DFT results

r²SCAN+rVV10 gives ordered Pd<sub>2</sub>Ge<sub>0.5</sub>Si<sub>0.5</sub> in P4mm, No. 99 a density of states within about 0.2 eV of the Fermi level of 0.155 states/eV per atom. HISS gives AuLaO in P4/nmm, No. 129 a volume of 20.9 Å³ per atom. PBEsol predicts that ordered Mg<sub>0.25</sub>Zn<sub>0.75</sub>O in P-43m, No. 215 (-4.5% uniaxial strain along [001], other dimensions held) has an energy relative to the unstrained cell of 14.41 meV/atom and a uniaxial stress, positive in tension of -7.689 GPa. HSE06 gives Rh<sub>3</sub>CoSi<sub>8</sub> in P422, No. 89 a density of states within about 0.4 eV of the Fermi level of 0.244 states/eV per atom, a highest zone-centre vibration of the computed cell of 446.9 cm⁻¹ and an energy of mixing from CoSi2 and RhSi2 in the I4/mcm structure of 17.38 meV/atom. optB88-vdW predicts that NbAg<sub>2</sub>LiSe<sub>3</sub>S in Cm, No. 8 has a mean electron mass of 1.19 electron masses. r²SCAN+SOC predicts that CuHf in Pmma, No. 51 (on the lattice of HfPd) has a calculated band gap of 0.00 eV. r2SCAN predicts that Rb<sub>2</sub>Ca<sub>2</sub>SbBi in P4mm, No. 99 (+3% uniaxial strain along [100], other dimensions held) has a static permittivity of 11.8. PET-OMat-S (machine-learned potential) gives SnHgLi<sub>2</sub>SeTe<sub>3</sub> in Cm, No. 8 (+0.8% uniaxial strain along [010]) (remark: without LO-TO splitting) a top optical phonon of 339 cm⁻¹. PBEsol gives NiFeY<sub>2</sub> in P4/mmm, No. 123 a density of states within about 0.4 eV of the Fermi level of 1.035 states/eV per atom, a spin polarisation near the Fermi level of -42.76 %, a highest zone-centre vibration of the computed cell of 190.1 cm⁻¹ and a largest spin moment on one atom of 1.694 μB. As measured, BaSe3 (P-421m) has a smallest direct gap of 1.7 eV (powder, optical absorption edge). M06-2X gives barium triselenide (BaSe<sub>3</sub>) in Cmcm, No. 63 a calculated smallest direct gap of 3.081 eV. PET-MAD-S 1.6 (machine-learned potential) predicts that the Mg-Au-Zn-Sn compound MgAu2ZnSn in P3m1, #156 (remark: without LO-TO splitting) has a top optical phonon of 254 cm⁻¹. r2SCAN gives Ba<sub>2</sub>SbAsO<sub>6</sub> in Fm-3m, No. 225 a volume of 14.0 Å³ per atom. PBEsol gives Zn<sub>3</sub>HgBeS<sub>5</sub> in R3m, No. 160 (remark: without LO-TO splitting) a top optical phonon of 590 cm⁻¹. PBEsol+SOC predicts that BaAu2 in P6/mmm has a lowest optical phonon at the zone centre (negative if imaginary) of 51.44 cm⁻¹. HSE06 predicts that yttrium monoaluminate (YAlO<sub>3</sub>) in Imma, No. 74 has a calculated band gap of 6.06 eV. r2SCAN gives Na<sub>3</sub>Au in I4/mmm, No. 139 a density of states within about 0.4 eV of the Fermi level of 0.280 states/eV per atom and a highest zone-centre vibration of the computed cell of 199.0 cm⁻¹. HSE06 gives AgAlSSe in I212121 a calculated smallest direct gap of 2.748 eV and a hole mass (harmonic mean over directions) of 1.029 m_e. HSE06 predicts that PdBaSiGe2 in I4mm, #107 has a calculated band gap of 0.00 eV. r²SCAN+rVV10 gives CoAuNa<sub>2</sub>O<sub>4</sub> in Cm, No. 8 (-0.75% biaxial strain in the (100) plane) a net moment of 0.00 μB per atom. r2SCAN predicts that Sn<sub>2</sub>AuAg<sub>2</sub> in P3m1, No. 156 (on the lattice of Pd2AuSn2) has a mean distance to the nearest neighbour of 2.689 Å and a mean distance from the Ag site to its 11 nearest neighbours of 2.914 Å. RPA@r²SCAN gives SnInP in F-43m, No. 216 an energy of formation of 0.44 eV per atom. vdW-DF3-opt2 gives Hf2AlSi2 in Immm (+1.6% biaxial strain in the (010) plane, other dimensions held) a density of states within about 0.2 eV of the Fermi level of 0.426 states/eV per atom. DD-r²SCANH gives CSe in Pnma, No. 62 a calculated band gap of 4.79 eV. HSE06 gives Mo<sub>4</sub>VNb<sub>3</sub> in P4/mmm, No. 123 an energy of formation of -0.12 eV per atom.